Computed values

AlB2P2As [P3m1] was studied in HSE06@PBE, where its calculated band gap equals 1.20 eV.
Within DFT-PBEsol, the (11-20) surface of InAlP2 [P3m1] (4.0 Å film) is found to have an electron affinity of 3.78 eV.
Within r2SCAN+SOC, the (1 0 0) surface of WMo3C4 [Imm2] (7.2 Å film) is found to have a work function of 4.36 eV.
Pb5Se4Te [C2/m] was studied in DFT-PBEsol (remark: doubtful: the gap is so narrow that the bands may be inverted), where its hole mass (harmonic mean over directions) equals 0.089 m_e.
The (0 1 0) surface of CoCuSi2 [Pmc21] (16.9 Å film) was studied in MACE-MPA-0 (machine-learned potential), where its surface energy equals 1.43 J/m2.
A neutral Vac_O center (site 1 of 2) in CuAlTi2O6 [R3] (40-atom cell, from the pure elements) was studied in DFT-PBEsol, where its formation energy equals 5.04 eV.
Within HSE06@PBE, a sheet of Ga2TeSe [P63mc] (4 layers) is found to have a calculated band gap of 0.97 eV. Measurements on GaTe0.5Se0.5 (alloy, monoclinic, C2/m) find a band gap of 1.8 eV (nanostructure, photoluminescence).
The (100) surface of alpha-PbO2-type GeO2 [Pbcn] (8.6 Å film) was studied in DFT-PBE (remark: doubtful: it includes the strain energy of another functional's geometry), where its surface energy equals 1.43 J/m2.
Within DFT-PBE, a sheet of TiSnS4 is found to have a lattice constant a of 3.549 Å, a lattice constant b of 6.300 Å, a mean distance to the nearest neighbour of 2.485 Å, a height between the outermost atoms of 2.905 Å and a mean distance from S to its 3 nearest neighbours of 2.522 Å.
A neutral Vac_N center in Nb2CN [R-3m] (28-atom cell) was studied in DFT-PBEsol, where its mean outward shift of the defect site's first shell of neighbours equals 0.028 Å and its largest shift of a host atom equals 0.067 Å.
Within PET-OMat-S (machine-learned potential), BaSrSbVO6 [Pm] (remark: doubtful: it relaxed to a cell whose proportions differ from the given one's by over 8%) is found to have a bulk modulus of 62 GPa.
Within DFT-r2SCAN, the (001) surface of LiNiO2 [I41/amd] (4.2 Å film) is found to have a density of states within about 0.2 eV of the Fermi level of 0.528 states/eV per atom.
MgCdB4H16 [Cmm2] was studied in DFT-r2SCAN, where its volume equals 8.9 Å³/atom.
The (0001) surface of corundum-type Ti2O3 [R-3c] (7.0 Å film) was studied in DFT-PBEsol, where its work function equals 3.13 eV. When Ti2O3 (R-3c) is measured, the work function is 3.9 eV (single crystal, (10-12) face, UHV cleaved).
A Cu_Ni center (next to 2 Ni, 2 Pt and 6 Si) in PtNiSi2 [Pmc21] (25% Cu) was studied in DFT-PBE, where its density of states within about 0.4 eV of the Fermi level equals 0.318 states/eV per atom.
NaInF4 [R-3m] was studied in DFT-PBE, where its electron effective mass equals 0.56 m_e.